Simulation summary

crystal; space group; case; functional; remark; result; experimental value
Li4Ag2In; Fmm2; -; PBEsol; -; total magnetic moment per atom 0.00 μ_B/atom; -
Mn2F7; P21/m; -; r2SCAN+rVV10; -; "crystallographic density Dx 3.46 g/cc; energy above the lowest-energy combination of other phases 45 meV/atom; atomization energy per atom 4.14 eV per atom"; -
Zr2MoP2O12; P212121; -; a learned potential, on a structure that the potential relaxed and DFT didn't; -; "V_MLIP (MLIP-relaxed geometry, not DFT-relaxed) 16.46 A^3/atom; E_f (MLIP energy and geometry, not DFT-relaxed) -2.869 eV per atom; MLIP energy above competing phases (MLIP-relaxed structure, no DFT relaxation) 27 meV/atom"; -
Ra2SnO4; I4/mmm; -; r2SCANh; -; volume per atom 17.3 A^3/atom; -
LiMn6Ge6; P6/mmm; -; PBE; -; total magnetic moment per atom 0.97 μ_B/atom; -
Fe2CrO4F2; P42/mnm; -; r2SCAN+rVV10; -; "crystallographic density Dx 4.87 g/cc; energy above the lowest-energy combination of other phases 97 meV/atom; atomization energy per atom 5.05 eV per atom; DOS at EF 0.57 per eV per atom"; -
K3BeH5; Pnma; -; DD-RSH-CAM; -; theoretical smallest vertical gap relative to the band gap Eg, both from DD-RSH-CAM 0.00 eV; -
LiLaSb2; P4/nmm; -; PBE; -; formation energy -0.92 eV per atom; -
Ti3Si4Sb2; Cmcm; -; PBE; -; total magnetic moment per atom 0.00 μ_B/atom; -
MgMnS2; C2/c; -; HSE06; -; theoretical Eg (direct) 3.06 eV; -
Ta3MoS8; R3m; -; r2SCAN+rVV10; -; volume per atom 19.1 A^3/atom; -
WNiSi; P-62m; -; r²SCAN; -; bulk modulus K 264 GPa; -
LiSnP; P63mc; -; rev-vdW-DF2; -; "crystallographic density Dx 3.96 g/cc; energy above the lowest-energy combination of other phases 54 meV/atom"; -
RbPrTe2; R-3m; -; PBE; -; "crystallographic density Dx 4.91 g/cc; energy above the lowest-energy combination of other phases -114 meV/atom"; -
TaNbCo4In2; R-3m; -; r²SCAN; -; volume per atom 14.4 A^3/atom; -
TaRe2Al; Fm-3m; -; r²SCAN; -; formation energy -0.29 eV per atom; -
NpCoC2; Amm2; -; r²SCAN; -; formation energy -0.23 eV per atom; -
CsClF2; I4/mcm; -; r2SCAN+rVV10; -; formation energy -1.89 eV per atom; -
LiGdW2O8; I-4; -; r2SCAN+U; the magnetic order is undecided; "largest site-resolved magnetic moment 6.89 μ_B; saturation magnetization 0.54 T; energy by which FM order is favored over the best competing order 0.0 meV per magnetic atom"; -
BaMn2SnBi; P4/nmm; -; r²SCAN; -; total magnetic moment per atom 0.00 μ_B/atom; -
rhombohedral Ni3Se2; -; -; PBE; -; volume per atom 15.3 A^3/atom; volume 15.21 Å³/atom (diffraction)
La2BrCl2; C2/m; start: r²SCAN; GW (G₀W₀@r2SCAN); -; theoretical energy band gap 0.93 eV; -
CoF4; P21/c; -; r2SCANh; -; "largest site-resolved magnetic moment 2.25 μ_B; saturation magnetization 0.57 T; energy by which FM order is favored over the best competing order 0.0 meV per magnetic atom"; -
SrGa2Se4; I422; -; HSE06; -; theoretical Eg (direct) 2.98 eV; -